crystal & symmetry & case & experimental value & functional & remark & ω$_{max}$(Γ) [cm-1] \\
\hline
monoclinic Cd1 Hg1 Se3 Zn1 & Cc & uniaxially strained by -1% along [010] & - & HSE & without LO-TO splitting & 206 \\
tetragonal Cu1 In3 Sr1 & I4mm & - & - & PET-MAD-S 1.6 (machine-learned potential) & without LO-TO splitting & 197 \\
orthorhombic calcium trisulfide & Aea2 & -1.5% isotropic strain within the (001) plane & - & GGA-PBEsol & without LO-TO splitting & 479 \\
BaRuAs & P4/nmm & -2% biaxial strain in the (001) plane & - & r²SCAN & without LO-TO splitting & 274 \\
tetragonal beryllium oxide & P4$_2$/mnm & uniaxially strained by +3% along [100] & unstrained BeO (bromellite, P63mc): highest zone-centre phonon = 1097 cm⁻¹ (Raman) & GGA-PBEsol & without LO-TO splitting & 962 \\
orthorhombic Sc1 Te3 Tl1 & Cmc2$_1$ & keeping the ScInTe$_3$ lattice & - & r2SCAN+D3(BJ) & without LO-TO splitting & 234 \\
B4PAsSb2 & Amm2 & - & - & GGA-PBEsol & without LO-TO splitting & 692 \\
monoclinic Ba2 In3 Mg1 & Cm & P = 1 GPa & - & GGA-PBEsol & without LO-TO splitting & 224 \\
tetragonal Co1 Rh1 Ta1 Zn1 & I$\bar{4}$m2 & P = 20 GPa & - & BEEF-vdW & without LO-TO splitting & 255 \\
PdInNiSn2 & P3m1 & on the lattice of PdAuNiSn2 & - & GGA-PBEsol & without LO-TO splitting & 195 \\
cubic Cu2 Si1 & Fm$\bar{3}$m & keeping the Cu$_2$Ge lattice & - & PET-OMat-S (machine-learned potential) & without LO-TO splitting & 277 \\
tetragonal Bi1 Ti2 & I4/mmm & - & - & r²SCAN & without LO-TO splitting & 270 \\
rhombohedral S3 Sn1 Sr1 & R$\bar{3}$c & - & - & SevenNet-0 (machine-learned potential) & without LO-TO splitting & 332 \\
rhombohedral In1 S2 Sc1 & R$\bar{3}$m & - & - & GGA-PBEsol & without LO-TO splitting & 315 \\
1T-hafnium disulfide & - & uniaxially strained by +1.2% along [1$\bar{1}$00] & unstrained HfS2 (1T, P-3m1): highest zone-centre phonon = 337.4 cm⁻¹ (single crystal, 300 K, Raman scattering) & r2SCAN+D3(BJ) & without LO-TO splitting & 336 \\
Mg2HgZn2Te5 & R3m & at 2 GPa & - & HSE & without LO-TO splitting & 299 \\